Simulation summary

TaSi₃Ge₄ (P4̄3m)
functional: BEEF-vdW
calculated energy gap: 0.00 eV

HfZrCuSi₄, slab model of the (001) surface, about 7 Å thick (on the ordered crystal's own axes), with Zn for the outermost Cu
functional: hybrid DFT (HSE06)
calculated energy gap: 0.00 eV

(1 1 0) Y₂PdGa surface (Fm3̄m), 7.4 Å film
functional: DFT (PBEsol)
calculated energy gap: 0.00 eV

ZrNbIr₁₀ (C2/m)
functional: hybrid DFT (HSE06)
calculated energy gap: 0.00 eV

(0001) Pt₂Te surface (P6₃/mmc), 17.4 Å film
functional: hybrid DFT (HSE06)
calculated energy gap: 0.00 eV

(0 0 1) Ca₃Ga₄Si₂ surface (C2/m), 16.5 Å film
functional: HISS
calculated energy gap: 0.00 eV

(0 0 1) Mo₂RuTe₄ surface (P1̄), 14.1 Å film
functional: hybrid DFT (HSE06)
calculated energy gap: 0.56 eV

(1 1 0) fergusonite lanthanum orthoniobate surface (C2/c), 14.6 Å film
functional: TPSS
calculated energy gap: 4.12 eV
expt.: bulk LaNbO4 (monoclinic fergusonite, C2/c): band gap = 4.35 eV (powder, UV-vis diffuse reflectance)

(1 0 0) CaCu₂GeS₄ surface (I4̄2m), 14.5 Å film
functional: hybrid DFT (HSE06)
calculated energy gap: 2.32 eV

La3LuO6 (Cm)
functional: hybrid DFT (HSE06)
calculated energy gap: 5.40 eV

(1 1 1) Rb₂ReCl₆ surface (Fm3̄m), 17.2 Å film
functional: HSEsol
remark: not the ground state
calculated energy gap: 2.85 eV

Pb2CdSeTe2 (Imm2), (010) surface, 12.4 Å film
functional: hybrid DFT (HSE06)
calculated energy gap: 0.70 eV